Crystal, Space group, Functional, Result, measured
triclinic iron sesquioxide (Fe2O3), P-1, r2SCAN+U, maximum local magnetic moment 3.99 μB; saturation magnetisation μ_0M_s 0.53 T; energy advantage of parallel spin alignment over the best alternative arrangement -202.2 meV per magnetic atom, "Fe2O3 (α, corundum, R-3c): ordered moment = 5 μB (for Fe); Fe2O3 (γ, spinel, Fd-3m): saturation magnetisation = 0.5 T"
LiFeS2, Pna21, PBE, maximum local magnetic moment 3.01 μB; saturation magnetisation μ_0M_s 0.00 T; energy advantage of parallel spin alignment over the best alternative arrangement -526 meV per magnetic atom, -
hexagonal Ba2CrOsO6, P63mc, PBE+U, maximum local magnetic moment 2.28 μB; saturation magnetisation μ_0M_s 0.00 T, -
monoclinic La2AlVO6, P21/c, r2SCAN+U, maximum local magnetic moment 1.45 μB; saturation magnetisation μ_0M_s 0.00 T; energy advantage of parallel spin alignment over the best alternative arrangement -1 meV per magnetic atom, -
tetragonal NiPd, I41/amd, r²SCAN, maximum local magnetic moment 0.97 μB; saturation magnetisation μ_0M_s 0.53 T; absolute spin polarisation at the Fermi level 76 %; energy advantage of parallel spin alignment over the best alternative arrangement 74 meV per magnetic atom, -
Ni2PdCl6, P2/c, PBE, maximum local magnetic moment 1.47 μB; saturation magnetisation μ_0M_s 0.00 T, -
rhombohedral WMoF6, R-3, r2SCAN+U, maximum local magnetic moment 1.74 μB; saturation magnetisation μ_0M_s 0.00 T; energy advantage of parallel spin alignment over the best alternative arrangement -12 meV per magnetic atom, -
tetragonal Tl2CuNiCl6, P4/mmm, r²SCAN, maximum local magnetic moment 1.46 μB; saturation magnetisation μ_0M_s 0.00 T; absolute spin polarisation at the Fermi level 0.0 %; energy advantage of parallel spin alignment over the best alternative arrangement -73 meV per magnetic atom, -
Fe3ZnH, Pm-3m, r²SCAN, maximum local magnetic moment 2.32 μB; saturation magnetisation μ_0M_s 1.69 T; absolute spin polarisation at the Fermi level 53 %; energy advantage of parallel spin alignment over the best alternative arrangement 164 meV per magnetic atom, -
tetragonal CoGaN2, I-42d, r²SCAN, maximum local magnetic moment 2.28 μB; saturation magnetisation μ_0M_s 0.00 T; absolute spin polarisation at the Fermi level 0.0 %; energy advantage of parallel spin alignment over the best alternative arrangement -175 meV per magnetic atom, -
tetragonal CsCoO2, I-42d, r2SCAN+U, maximum local magnetic moment 2.72 μB; saturation magnetisation μ_0M_s 0.00 T; energy advantage of parallel spin alignment over the best alternative arrangement -308 meV per magnetic atom, "CsCoO2 (Cmce): ordered moment = 2.628 μB (for Co, 300 K, neutron powder diffraction)"
monoclinic LiVO2, C2/m, r2SCAN+U, maximum local magnetic moment 1.48 μB; saturation magnetisation μ_0M_s 0.00 T, -